Computed values

At the r²SCAN+rVV10 level, monoclinic ZrSeS (space group P2/m, monoclinic) shows a cell volume per atom of 23.9 Å³/atom.
At the optB86b-vdW level, Tl3GaS3 (space group Cmc21) shows a cell volume per atom of 27.3 Å³/atom.
According to r²SCAN+rVV10, LiBiO2 (space group Ibam) has a cell volume per atom of 14.3 Å³/atom. When it is measured, the volume is 14.51 Å³/atom (diffraction).
At the r2SCAN level, tetragonal AcOBr (actinium oxybromide) (space group P4/nmm, tetragonal) shows a cell volume per atom of 23.5 Å³/atom. Measurements on AcOBr (P4/nmm) find a volume of 22.62 Å³/atom (diffraction).
According to r2SCAN, orthorhombic BaAl₂Se₄ (space group Cccm, orthorhombic) has a computed band gap of 3.56 eV.
According to r²SCAN+rVV10, monoclinic Rh₃TiTe₆ (space group C2/m, monoclinic) has a cell volume per atom of 23.6 Å³/atom.
According to VASP (PBEsol), BAs, doped with 10^18.55 cm⁻³ Be, grown at 900 °C with anion share 0.1 (remark: an upper limit) has a log10(compensating charge concentration [cm^-3]) of 12.
According to r2SCAN, rhombohedral RhSnTe₂ (space group R3̄m, rhombohedral) has a cell volume per atom of 24.9 Å³/atom.
At the PBE level, trigonal Ba₃La₃Rh₁₁ (space group P3m1, trigonal) shows a magnetic moment of 0.00 Bohr magnetons per atom.
At the LDA level, K3Na3La4O9 (space group R3m) shows a magnetic moment of 0.00 Bohr magnetons per atom.
At the r²SCAN, for its lowest face level, LiRhF4 (space group P21/c) shows a surface energy of 0.62 J/m² and an E_vac − E_VBM for this surface of 5.32 eV.
At the r²SCAN+rVV10 level, orthorhombic HfPd (space group Pmma, orthorhombic) shows a cell volume per atom of 17.9 Å³/atom.